First-principles data

## Co3Ni [P63/mmc]
PBEsol results
mean atomic volume: 10 Å³ per atom

## Zn3NiS5 [Pmn21]
r²SCAN+rVV10 results
mean atomic volume: 18 Å³ per atom

## SbAs3Te6 [P21/m]
r²SCAN+rVV10 results
mean atomic volume: 31 Å³ per atom

## Mn6PtSi [P-6m2]
r²SCAN results
mean atomic volume: 14 Å³ per atom

## InSn2Te [P-3m1]
r²SCAN+rVV10 results
mean atomic volume: 36 Å³ per atom

## Co2IrO4 [P-4m2]
r²SCAN+U results
mean atomic volume: 11 Å³ per atom

## Ca2RuO5 [P21/c]
r²SCAN results
mean atomic volume: 12 Å³ per atom

## ZrTaV2Se6 [Pmc21]
r²SCAN+rVV10 results
mean atomic volume: 21 Å³ per atom

## MnNiAl [Imma]
r²SCAN results
mean atomic volume: 13 Å³ per atom

## B2PS [P-3m1]
r²SCAN+rVV10 results
mean atomic volume: 13 Å³ per atom

## Cs2SrCdI6 [I4/m]
r²SCAN+rVV10 results
mean atomic volume: 45 Å³ per atom

## YMg3AsP2 [R-3m]
r²SCAN+rVV10 results
mean atomic volume: 23 Å³ per atom

## LaNbSe4 [P21/c]
r²SCAN+rVV10 results
mean atomic volume: 25 Å³ per atom

## Ba2HgSn [Fm-3m]
r²SCAN+rVV10 results
mean atomic volume: 37 Å³ per atom

## CoSiTe4 [P2/m]
r²SCAN+rVV10 results
mean atomic volume: 25 Å³ per atom

## BaCo2SnN2 [Pmmm]
r²SCAN results
mean atomic volume: 17 Å³ per atom

## Ba2OsC2 [P4122]
r²SCAN results
mean atomic volume: 24 Å³ per atom

## NiSi [C2/m]
r²SCAN results
mean atomic volume: 12 Å³ per atom
expt.: NiSi (Pnma): volume 12.15 Å³/atom (diffraction)

## Ti4CoC4 [P4/nmm]
PBEsol results
mean atomic volume: 10 Å³ per atom

## LaAl3O6 [Cmc21]
r²SCAN+rVV10 results
mean atomic volume: 12 Å³ per atom

## CoNi5Si3 [Pnma]
r²SCAN results
mean atomic volume: 11 Å³ per atom

## YAlAs2 [I41/amd]
r²SCAN+rVV10 results
mean atomic volume: 22 Å³ per atom

## Cs4NaPbNS3 [P1]
r²SCAN results
mean atomic volume: 36 Å³ per atom

## CsCuHfS3 [Cmcm]
r²SCAN results
mean atomic volume: 24 Å³ per atom